Simulation summary

With DFT (LDA), we obtain for CaPbTe₂ (space group No. 166) an elastic Debye temperature of 206.8 K. Calculations on TaTi3Si2Ge2 (space group Pm) with DFT-PBEsol yield an elastic Debye temperature of 450.0 K. With DFT-r2SCAN, we obtain for Cd2AgInS4 (space group Cm) an elastic Debye temperature of 207.9 K. With DFT-HSE06, we obtain for PtSbTe (space group No. 31) an elastic Debye temperature of 200.4 K. Calculations on ScLaO₃ (space group No. 15) with MACE-MPA-0 (machine-learned potential) yield an elastic Debye temperature of 497.9 K. With PET-OMAD-S (machine-learned potential), we obtain for GeSi₃C₃Sn (space group No. 6) an elastic Debye temperature of 602.2 K. Calculations on cubic zinc(II) selenide with PET-OMAD-S (machine-learned potential) yield an elastic Debye temperature of 269.0 K. As measured, it has a Debye temperature of 273 K (from elastic constants, from measured elastic constants). With DFT-PBEsol, we obtain for ZrAl₂Si (space group No. 139) an elastic Debye temperature of 558.0 K. With DFT-PBEsol, we obtain for Ba₂PtSe (space group No. 123) an elastic Debye temperature of 181.6 K. With DFT-PBEsol, we obtain for HfTaGe₄ (space group No. 12) an elastic Debye temperature of 381.6 K. With DFT-r2SCAN, we obtain for CaLaPTe (space group No. 160) an elastic Debye temperature of 285.7 K. Calculations on LiZnAsO4 (space group I-4) with DFT-PBEsol yield an elastic Debye temperature of 338.9 K.